Computed values

Compound; Symmetry; System; Theory; Result; experimental value
Nb3W3C2N4; No. 8; (001) in-plane biaxial strain of +1.5%; r2SCAN meta-GGA; cell volume per atom 10.7 A^3/atom; -
MoSiC2; No. 156; under uniaxial strain of +3% in the [0001] direction, other dimensions fixed; DFT (PBEsol); "density of states N(E) averaged over approximately EF ± 0.2 eV 0.298 states/eV per atom; average band velocity magnitude at EF 3.773 10⁵ m/s; energy relative to the unstrained structure 14.22 meV/atom; uniaxial stress σ (positive in tension) 12.73 GPa"; -
tungsten triselenide; No. 191; -; DFT (PBEsol); cell volume per atom 31.8 A^3/atom; -
TaVO5; No. 107; pressure: 16 GPa; PET-OMAD-S (machine-learned potential); cell volume per atom 14.9 A^3/atom; TaVO5 (Pnma) at ambient pressure: volume = 16.19 Å³/atom (diffraction)
Cd3SeTe2; C222; -4.5% biaxial strain in the (100) plane; DFT-LDA; calculated band gap 0.00 eV; -
ScPb2SbO6; No. 123; (100) in-plane biaxial strain of +2.4%; r²SCAN+rVV10; "orientationally averaged effective hole mass (harmonic average) 0.612 m0; energy relative to the unstrained structure 13.93 meV/atom; half-trace of the in-plane stress tensor (compression negative) 6.750 GPa"; -
perovskite lanthanum lutetium oxide; -; -; DFT (PBEsol); orientationally averaged effective hole mass (harmonic average) 1.097 m0; -
MgZnO2; R-3m; -3% biaxial strain in the (0001) plane; GW (G₀W₀@PBEsol); calculated band gap 4.82 eV; MgZnO2 (alloy, P63mc): band gap = 4.5 eV (film)